| Compound | Space group | Case | Functional | Remark | Result | experiment |
|---|---|---|---|---|---|---|
| LaYGa2O6 | #123 | - | MACE-MPA-0 (machine-learned potential) | - | elastic stiffness constant C44 93.61 GPa; Poisson's ratio from the Hill-averaged bulk and shear moduli 0.285; polycrystalline longitudinal sound velocity 6.877 km/s; vt (polycrystal) 3.768 km/s; θD^el 551.6 K | - |
| Sr3Co2S5Cl2 | #139 | - | rev-vdW-DF2 | doubtful | density of states within about 0.4 eV of the Fermi energy 0.566 states/eV per atom | - |
| wurtzite AlSb | P63mc | - | GGA-PBE | - | Voigt–Reuss–Hill shear modulus 28.18 GPa; Hill-averaged Young's modulus 71.05 GPa; elastic stiffness constant C11 91.00 GPa; elastic stiffness constant C12 33.14 GPa; elastic stiffness constant C13 23.17 GPa | AlSb (F-43m): shear modulus 33 GPa (polycrystal, 298 K), Young's modulus 83 GPa (polycrystal, 298 K) |
| Al2PBi | #166 | +1.2% biaxial strain in the (0001) plane | GGA-PBE | - | DOS(EF) 0.408 states/eV per atom; average Fermi velocity 9.566 10⁵ m/s | - |
| HfAlN | #157 | - | r²SCAN | doubtful: it includes the strain energy of another functional's geometry | E_f -0.76 eV per atom | - |
| ZrCuSi2 | #129 | -3% biaxial strain in the (001) plane | r²SCAN | - | density of states within about 0.2 eV of the Fermi energy 0.326 states/eV per atom; energy relative to the unstrained structure 23.09 meV per atom; average in-plane stress (σxx + σyy)/2 (tensile > 0) -8.267 GPa | - |
| Mg4SSe2Te | P3m1 | - | PET-OMAD-S (machine-learned potential) | - | volume per atom 26.8 Å^3/atom | - |
| Hf2Si3C5 | #160 | +3% biaxial strain in the (0001) plane, other dimensions held | GGA-PBE | - | average nearest-neighbor distance 1.976 angstrom; shortest center-to-vertex distance in the C coordination polyhedron 1.871 angstrom; maximum first-shell C–neighbour separation r_max 2.130 angstrom | - |
| ordered CdS0.5Se0.5 | #8 | Cm order with 44% unlike pairs | Stillinger-Weber (force field) | - | volume per atom 26.2 Å^3/atom | - |
| cesium hexabromostannate(IV) | #225 | on the lattice of Cs2SnI6 | GGA-PBEsol | doubtful | Poisson's ratio from the Hill-averaged bulk and shear moduli 0.288 | - |
| La2CoAlO6 | P4/mmm | - | GGA-PBE | - | volume per atom 11.1 Å^3/atom | - |
| AgAl5Se8 | #216 | - | MACE-MPA-0+D3(BJ) (machine-learned potential) | - | E_f -0.77 eV per atom | - |
| Al4Se3S | P3m1 | -1.5% biaxial strain in the (0001) plane | MACE-MPA-0+D3(BJ) (machine-learned potential) | - | energy relative to the unstrained structure 4.429 meV per atom; average in-plane stress (σxx + σyy)/2 (tensile > 0) -2.070 GPa | - |
| NiAuPd2In2 | #156 | - | BLYP | - | density of states within about 0.2 eV of the Fermi energy 0.478 states/eV per atom | - |
| Zn2VP2O9 | #108 | - | r²SCAN | - | total magnetic moment per atom 0.07 μB/atom | - |
| BiSb3Te6 | #8 | - | PBE+D3 | - | theoretical Eg 0.00 eV | BiSb3Te6 (alloy, R-3m): band gap 0.17 eV (FTIR absorption edge) |
| ordered Hg0.5Zn0.5Se | #186 | - | Stillinger-Weber (force field) | - | min. optical phonon freq. at Γ (imag. as negative) 31.12 cm⁻¹ | - |
| ZrVN2 | #123 | - | GGA-PBEsol | not the ground state | density of states within about 0.2 eV of the Fermi energy 0.758 states/eV per atom; average Fermi velocity 3.696 10⁵ m/s; spin polarization around the Fermi energy 44.42 %; highest spin moment of any atom 1.088 Bohr magnetons | - |
| cubic trisilicon tetranitride | - | - | PET-MAD-S 1.6+D3(BJ) (machine-learned potential) | - | bulk modulus 297 GPa | bulk modulus 308 GPa (cubic spinel (gamma), powder, quoted from earlier experiment) |
| barium aluminum tantalate | #123 | +1% biaxial strain in the (100) plane | vdW-DF-C09 | - | electron effective mass 0.40 m_0 | - |
| GePb3C3Sn | P3m1 | - | rVV10 | - | D_calc 7.942 g/cm^3; average nearest-neighbor distance 2.356 angstrom; a 3.941 angstrom; c-axis length 13.20 angstrom; d_avg (Pb site to first-shell neighbours) 2.382 angstrom | - |
| tungsten(IV) sulfide | #194 | - | PBE+D3(BJ) | - | a 3.154 angstrom; c-axis length 12.13 angstrom; D_calc 7.882 g/cm^3; average nearest-neighbor distance 2.407 angstrom; minimum distance from W to any other atom 2.407 angstrom | a = 3.154, c = 12.362 Å (tungstenite), density 7.51 g/cm³ |
| YIn2N3 | C2/c | - | DFT-LDA | - | electron effective mass 0.13 m_0 | - |
| Ga2AlAs2Sb | I-4m2 | +1% biaxial strain in the (001) plane, other dimensions held | HSE | - | theoretical Eg 0.85 eV | - |